- GaAl2P2As [P3m1], +3% equibiaxial strain in (0001), other strain components zero: DFT (LDA) calculated smallest direct gap 1.072 eV
- Ir, +2.4% strain applied along the [001] axis: DFT (r2SCAN) phonon-limited resistivity at 300 K 5.2 μΩ cm; vs experiment: unstrained Ir (fcc, Fm-3m): resistivity = 4.7 μΩ cm
- Nb3CN2 [I4/mmm]: WC density of states within about 0.2 eV of the Fermi level 0.444 states/eV per atom
- otavite (CdCO3) [R-3c]: DFT (PBEsol) elastic constant C44 34.94 GPa, Poisson's ratio (Hill average) 0.347, longitudinal speed of sound in a polycrystal 5.485 km/s, transverse speed of sound in a polycrystal 2.652 km/s, elastic Debye temperature 393.3 K
- HfTiN [Pmn21]: BLYP formation energy -1.33 eV/atom
- TaMo [Pm-3m]: optB88-vdW density of states within about 0.2 eV of the Fermi level 0.601 states/eV per atom
- HfNiGe [F-43m]: PET-OMat-S (machine-learned potential) shear modulus (Hill average) 84.36 GPa, Young's modulus (Hill average) 211.2 GPa, elastic constant C11 252.3 GPa, elastic constant C12 86.68 GPa, elastic constant C44 85.42 GPa, Poisson's ratio (Hill average) 0.252
- CuInSe2 [R-3m]: PET-OMAD-S (machine-learned potential) (remark: without LO-TO splitting) highest zone-center phonon frequency 322 cm-1; vs experiment: CuInSe2 (I-42d): highest zone-centre phonon = 212 cm⁻¹ (unpolarised far-infrared reflectivity)